Task: estimate the DFT-HSE06 result for a neutral Cu interstitial in AgFeMo2O8 (P2) (24-atom cell) (remark: not the ground state; doubtful).
Answer: theoretical largest energy gap near the Fermi level 0.930 eV

Task: estimate the MACE-MPA-0 (machine-learned potential) result for AlNi (C2/m).
Answer: V/N 12.2 Å^3/atom
Measurements on AlNi (Pm-3m) find a volume of 11.96 Å³/atom (diffraction).

Q: What does r2SCAN+D3(BJ) give for the (10-10) surface of wurtzite AlP (P63mc) (10.0 Å film) (remark: doubtful: it includes the strain energy of another functional's geometry)?
A: The E<sub>surf</sub> is 1.06 J/m^2.

Task: estimate the HSE06@PBE result for the (110) surface plane of zircon-type HfSiO<sub>4</sub> (4.7 Å thick layer).
Answer: theoretical band gap 5.79 eV
When bulk HfSiO4 (amorphous) is measured, the band gap is 6.0 eV.

Task: estimate the MEAM (force field) result for PdNi<sub>2</sub> (Immm).
Answer: V/N 12.4 Å^3/atom

Task: estimate the PET-OMat-S (machine-learned potential) result for neutral antisite Al on the P sublattice (AlP) in Pt<sub>5</sub>AlP (P4/mmm) (relative to the pure elements, supercell of 28 atoms).
Answer: formation energy E<sub>f</sub> -0.56 eV

Q: What does r2SCAN+SOC give for Cu<sub>2</sub>Sb (P4/nmm)?
A: The theoretical band gap is 0.00 eV.
Experimentally, Cu2Sb (P4/nmm) has a band gap of 0 eV (a metal, no gap).

Q: What does DFT-PBE give for the (001) surface plane of anti-rutile Ti<sub>2</sub>N (6.0 Å thick layer)?
A: The DOS within ~0.2 eV of E<sub>F</sub> is 1.074 states/eV per atom.

Task: estimate the rev-vdW-DF2 result for a sheet of GeSb2Se2Te2 (R3m) (2 layers).
Answer: mean distance to the closest neighbouring atom 2.872 angstrom, height difference Δz between the highest and lowest atoms 24.53 angstrom and mean spacing of neighbouring layers 13.59 angstrom

Q: What does DFT-PBE give for a sheet of 1T-TiSe<sub>2</sub> (P-3m1) (4 layers thick)?
A: The DOS within ~0.2 eV of E<sub>F</sub> is 0.302 states/eV per atom.

Q: What does DFT (LDA) give for MgZnAl4O8 (F-43m)?
A: The V/N is 9.2 Å^3/atom.

Q: What does DFT-PBE give for the (001) surface plane of cristobalite-type GeO<sub>2</sub> (P4<sub>1</sub>2<sub>1</sub>2) (7.3 Å thick layer)?
A: The theoretical band gap is 1.97 eV.
As measured, bulk GeO2 (rutile, P42/mnm) has a band gap of 4.68 eV.

Q: What does DFT-r2SCAN give for Bi2TaNb3Ge4Sb2 (I4mm)?
A: The theoretical band gap is 0.00 eV.

Task: estimate the DFT-PBEsol result for a neutral Ti vacancy (VTi) (site 2 of 4) in ordered Hf<sub>0.125</sub>Ti<sub>0.875</sub>Si (Fmmm) (32 atoms/cell).
Answer: DOS within ~0.4 eV of E<sub>F</sub> 0.619 states/eV per atom

Q: What does PBEsol+D3(BJ) give for the (001) surface plane of orthorhombic BaBr<sub>2</sub> (4.9 Å thick layer) (remark: doubtful: it includes the strain energy of another functional's geometry)?
A: The E<sub>surf</sub> is 0.34 J/m^2.

Task: estimate the DFT-PBE result for a neutral Mo vacancy (next to 6 N) in NbMo2CN2 (P3m1) (24-atom cell, from the pure elements).
Answer: formation energy E<sub>f</sub> 1.67 eV